DFT results

formula; space group; system; functional; result; observed
orthorhombic Nb2AsP; Imm2; -; DFT (r2SCAN); "DOS within ~0.2 eV of EF 0.160 states/eV per atom; avg. Fermi velocity vF 3.286 10⁵ m/s"; -
orthorhombic LaAsTe; Pnma; -; DFT (PBEsol); "unit-cell parameter a 7.759 Å; cell parameter along the b axis 4.145 Å; lattice parameter c 10.25 Å"; a = 7.835, b = 4.172, c = 10.299 Å (153 K, diffraction, on the paper's own axes)
hcp Co(10-10) surface; P6_3/mmc; slab thickness = 8.5 Å; DFT (PBEsol); vacuum work function 4.87 eV; Co (P63/mmc): work function 5 eV (approximate mid-value of reported values)
tetragonal Mg5S3Te2(100) surface; I-4m2; slab thickness = 8.6 Å; hybrid DFT (HSE06); calculated direct gap Eg,dir 2.969 eV; -